{"formula": "SrAg2GeS4", "sg": "I222", "case": "on the lattice of BaAg2GeS4", "xc": "HISS+SOC", "remark": "doubtful", "computed E_g^dir [eV]": 2.715}
{"formula": "Pb₅SeTe₄", "sg": "No. 12", "case": "(010) biaxial strain, ε = +1%", "xc": "TASK", "computed E_g^dir [eV]": 1.657}
{"formula": "BaSrCaF₆", "sg": "No. 44", "xc": "GW (G0W0 from r2SCAN)", "computed E_g^dir [eV]": 10.08}
{"formula": "GaB₂N₂P", "sg": "No. 119", "case": "at p = 9 GPa", "xc": "hybrid DFT (HSE06)", "computed E_g^dir [eV]": 1.941}
{"formula": "Ba₂WO₅", "sg": "No. 62", "xc": "RS-DDH", "computed E_g^dir [eV]": 4.991, "experiment": "band gap = 3.9 eV (powder, UV-vis diffuse reflectance)"}
{"formula": "gallium niobate", "sg": "No. 63", "case": "keeping the LuNbO₄ lattice", "xc": "hybrid DFT (HSE06)", "computed E_g^dir [eV]": 4.574}
{"formula": "2H-tungsten ditelluride", "xc": "B3PW91", "computed E_g^dir [eV]": 1.825}
{"formula": "chalcopyrite zinc germanium nitride", "case": "(001) biaxial strain, ε = +1%", "xc": "hybrid DFT (HSE06)", "computed E_g^dir [eV]": 2.922, "experiment": "unstrained ZnGeN2 (Pna21): band gap = 3.3 eV (approximate value)"}
{"formula": "YCuS₂", "sg": "No. 10", "xc": "HISS", "computed E_g^dir [eV]": 2.895}
{"formula": "PbSb₂Te₄", "sg": "No. 166", "xc": "hybrid DFT (HSE06)", "computed E_g^dir [eV]": 0.649}
{"formula": "NaCaP", "sg": "No. 216", "xc": "MN15", "computed E_g^dir [eV]": 3.808}
{"formula": "MgAuGaSe₃", "sg": "No. 8", "case": "keeping the MgAgGaSe₃ lattice", "xc": "hybrid DFT (HSE06)", "computed E_g^dir [eV]": 0.691}